Simulation summary

Task: estimate the r²SCAN+D4 result for the (101̄1) facet of Al in #166 (5.8 Å film).
Answer: density of states within about 0.2 eV of the Fermi energy 0.174 states/eV per atom

Task: estimate the rev-vdW-DF2 result for the (110) surface of WGeSi in I4mm (13.8 Å film).
Answer: density of states within about 0.2 eV of the Fermi energy 0.570 states/eV per atom

Task: estimate the DFT (PBE) result for the (110) facet of MnVB₈ in #10 (9.8 Å film) (remark: doubtful).
Answer: density of states within about 0.2 eV of the Fermi energy 0.275 states/eV per atom

Task: estimate the DFT (PBEsol) result for a film, in (001) orientation, of Cu₆Ni (about 8 Å thick ({311} on the underlying cubic axes), with Ru for the outermost Cu).
Answer: density of states within about 0.2 eV of the Fermi energy 1.343 states/eV per atom, spin polarization around the Fermi energy -25.90 % and highest spin magnetic moment among all atomic sites 0.494 Bohr magnetons

Task: estimate the DFT-LDA result for CoNiSi2As2 in R3m.
Answer: density of states within about 0.2 eV of the Fermi energy 0.449 states/eV per atom

Q: What does RPBE give for delta-TiN?
A: The density of states within about 0.2 eV of the Fermi energy is 0.407 states/eV per atom and the average band velocity magnitude at E_F is 7.243 10⁵ m/s.

Q: What does DFT-LDA give for the (0001) facet of GaRu₃ in #194 (4.4 Å film)?
A: The density of states within about 0.2 eV of the Fermi energy is 1.240 states/eV per atom and the highest spin magnetic moment among all atomic sites is 0.000 Bohr magnetons.

Task: estimate the r2SCAN meta-GGA result for the (111) facet of fluorite-type CoSi₂ in #225 (18.4 Å film).
Answer: density of states within about 0.2 eV of the Fermi energy 0.457 states/eV per atom

Q: What does PBE+D3(BJ) give for 3R-TaS₂ in #160?
A: The density of states within about 0.2 eV of the Fermi energy is 0.733 states/eV per atom and the average band velocity magnitude at E_F is 2.775 10⁵ m/s.

Task: estimate the DFT (PBE) result for the (010) surface of W3GeSi5 in Imm2 (4.9 Å film).
Answer: density of states within about 0.2 eV of the Fermi energy 0.519 states/eV per atom

Task: estimate the DFT (PBEsol) result for a film, in (010) orientation, of MoNb (about 9 Å thick ({110} on the underlying cubic axes), with Re for the outermost Mo) (remark: doubtful).
Answer: density of states within about 0.2 eV of the Fermi energy 0.780 states/eV per atom

Q: What does DFT (PBE) give for TaTiC₂ in #166?
A: The density of states within about 0.2 eV of the Fermi energy is 0.294 states/eV per atom and the average band velocity magnitude at E_F is 6.796 10⁵ m/s.

Task: estimate the vdW-DF result for the (001) surface of PtGa in P213 (5.0 Å film) (remark: doubtful).
Answer: density of states within about 0.2 eV of the Fermi energy 0.485 states/eV per atom

Q: What does LDA (VWN) give for the (101̄0) facet of hcp Sr in #194 (14.5 Å film)?
A: The density of states within about 0.2 eV of the Fermi energy is 1.343 states/eV per atom.

Task: estimate the DFT-LDA result for Co in Fm-3m.
Answer: density of states within about 0.2 eV of the Fermi energy 1.228 states/eV per atom, average band velocity magnitude at E_F 3.532 10⁵ m/s, spin polarization around the Fermi energy -63.73 % and highest spin magnetic moment among all atomic sites 1.569 Bohr magnetons
In experiments on Co (cubic close-packed (fcc), nanocrystalline, Fm-3m), the ordered moment is 1.8 μB (film, 21.6 nm, for Co, 300 K, SQUID magnetometry).

Task: estimate the DFT (PBEsol) result for a film, in (0001) orientation, of Ru₃Fe (about 8 Å thick, with Pd for the outermost Fe).
Answer: density of states within about 0.2 eV of the Fermi energy 1.134 states/eV per atom and spin polarization around the Fermi energy 0.25 %